First-principles data

Formula  Symmetry  Theory  Remark  Result  experimental value
Ba3Cr4Mn2As6  I4/mmm  PBE  -  largest atomic moment 3.30 μB; magnetisation 0.00 T; size of the spin polarisation at Fermi level 0.0 %; lead of parallel spins over the best other order -188 meV per magnetic atom  -
ordered MnSe0.4S0.6  R-3m  r2SCAN+rVV10  -  largest atomic moment 4.31 μB; magnetisation 0.00 T; lead of parallel spins over the best other order -149 meV per magnetic atom  -
Li3FeF6  C2/m  r2SCAN+U  the magnetic order is undecided  largest atomic moment 4.07 μB; magnetisation 0.56 T; lead of parallel spins over the best other order -0.2 meV per magnetic atom  -
Mn3HgB  Pm-3m  r2SCAN  -  largest atomic moment 3.20 μB; magnetisation 1.66 T; size of the spin polarisation at Fermi level 4 %; lead of parallel spins over the best other order 46 meV per magnetic atom  -
Cu2Cr2O7Cl2  C2/m  r2SCAN  -  largest atomic moment 0.57 μB; magnetisation 0.00 T; lead of parallel spins over the best other order -17 meV per magnetic atom  -
GeVO3  R-3  r2SCAN+U  -  largest atomic moment 2.17 μB; magnetisation 0.00 T; lead of parallel spins over the best other order -224 meV per magnetic atom  -
Mn4Pt  C2/m  r2SCAN  -  largest atomic moment 3.84 μB; magnetisation 0.00 T; size of the spin polarisation at Fermi level 0.0 %; lead of parallel spins over the best other order -260 meV per magnetic atom  -
Sc2MnCo5B2  P4/mbm  r2SCAN  the magnetic order is undecided  largest atomic moment 3.40 μB; magnetisation 0.00 T; size of the spin polarisation at Fermi level 0.0 %; lead of parallel spins over the best other order -5 meV per magnetic atom  -
GdPtCuZn3  R3m  r2SCAN+rVV10  -  largest atomic moment 7.05 μB; magnetisation 0.00 T; lead of parallel spins over the best other order -8.8 meV per magnetic atom  -
Ti3HgN  Pm-3m  r2SCAN  the magnetic order is undecided  largest atomic moment 0.32 μB; magnetisation 0.23 T; size of the spin polarisation at Fermi level 17 %; lead of parallel spins over the best other order 2.5 meV per magnetic atom  -
Ra2AcAgCu2O7  Pmmm  r2SCAN  -  largest atomic moment 0.46 μB; magnetisation 0.00 T; size of the spin polarisation at Fermi level 0.0 %; lead of parallel spins over the best other order -33 meV per magnetic atom  -
FrFeSn2O6  Cm  r2SCAN+U  -  largest atomic moment 4.02 μB; magnetisation 0.00 T; lead of parallel spins over the best other order -2 meV per magnetic atom  -
RbCrH4  R3m  r2SCAN  -  largest atomic moment 2.05 μB; magnetisation 0.00 T; lead of parallel spins over the best other order -230 meV per magnetic atom  -
PrMn2As3O12  P2  r2SCAN  4f moments left out  largest atomic moment 4.32 μB; magnetisation 0.00 T; lead of parallel spins over the best other order -5 meV per magnetic atom  -
CaYCo2O6  Amm2  r2SCAN  the magnetic order is undecided  largest atomic moment 0.35 μB; magnetisation 0.12 T; size of the spin polarisation at Fermi level 100 %; lead of parallel spins over the best other order -0.1 meV per magnetic atom  -
K7Cu2F11  I4/mmm  r2SCAN  the magnetic order is undecided  largest atomic moment 0.77 μB; magnetisation 0.07 T; size of the spin polarisation at Fermi level 100 %; lead of parallel spins over the best other order 0.0 meV per magnetic atom  -
Li3UO4  I4/mmm  r2SCAN+U  -  largest atomic moment 0.84 μB; magnetisation 0.00 T; lead of parallel spins over the best other order -4 meV per magnetic atom  -
Cs2CrVF6  C2/m  r2SCAN+U  the magnetic order is undecided  largest atomic moment 3.07 μB; magnetisation 0.06 T; lead of parallel spins over the best other order -78 meV per magnetic atom  -
Sr2CrSbO6  Fm-3m  PBE  -  largest atomic moment 2.34 μB; magnetisation 0.00 T; lead of parallel spins over the best other order -10 meV per magnetic atom  Sr2CrSbO6 (P-1): ordered moment = 2.368 μB (for Cr, 2 K, neutron powder diffraction)
Ba2MgFeO6  Fm-3m  r2SCAN  -  largest atomic moment 2.26 μB; magnetisation 0.37 T; size of the spin polarisation at Fermi level 100 %; lead of parallel spins over the best other order 53 meV per magnetic atom  -
Ho2CoPa4O14  C2  r2SCAN+U  4f moments left out  largest atomic moment 2.69 μB; magnetisation 0.00 T; lead of parallel spins over the best other order -1 meV per magnetic atom  -
TiF3  I41/a  r2SCAN+U  -  largest atomic moment 0.72 μB; magnetisation 0.15 T; lead of parallel spins over the best other order 3 meV per magnetic atom  -
BaFe2N3  Cmc21  r2SCAN  the magnetic order is undecided  largest atomic moment 3.01 μB; magnetisation 0.14 T; size of the spin polarisation at Fermi level 77 %; lead of parallel spins over the best other order -440 meV per magnetic atom  -
AlZrF6  P-1  r2SCAN  -  largest atomic moment 0.42 μB; magnetisation 0.11 T; lead of parallel spins over the best other order 0.0 meV per magnetic atom  -
MnFeCoGe2  Pmma  r2SCAN  -  largest atomic moment 3.50 μB; magnetisation 1.17 T; size of the spin polarisation at Fermi level 33 %; lead of parallel spins over the best other order 7 meV per magnetic atom  -
NiMnS2  R-3m  r2SCAN  -  largest atomic moment 4.05 μB; magnetisation 0.98 T  -
NaMgH2  P4/mmm  r2SCAN  -  largest atomic moment 0.02 μB; magnetisation 0.07 T; size of the spin polarisation at Fermi level 1 %; lead of parallel spins over the best other order 4 meV per magnetic atom  -
CoFe2F6  P42/mnm  r2SCAN+U  -  largest atomic moment 3.46 μB; magnetisation 0.00 T; lead of parallel spins over the best other order -18 meV per magnetic atom  -
CrVO4  Pnma  r2SCAN+U  -  largest atomic moment 2.37 μB; magnetisation 0.00 T; lead of parallel spins over the best other order -2 meV per magnetic atom  CrVO4 (Cmcm): ordered moment = 2.1 μB (for Cr, 4.2 K)
MnAg4  P-3m1  r2SCAN  -  largest atomic moment 4.19 μB; magnetisation 0.00 T; size of the spin polarisation at Fermi level 0.0 %; lead of parallel spins over the best other order -120 meV per magnetic atom  -
Na2Mn3O4  C2/m  r2SCAN+rVV10  -  largest atomic moment 3.69 μB; magnetisation 0.00 T; lead of parallel spins over the best other order -390 meV per magnetic atom  -
RbNiBr3  P63/mmc  r2SCAN+U+rVV10  -  largest atomic moment 1.62 μB; magnetisation 0.00 T; lead of parallel spins over the best other order -10 meV per magnetic atom  -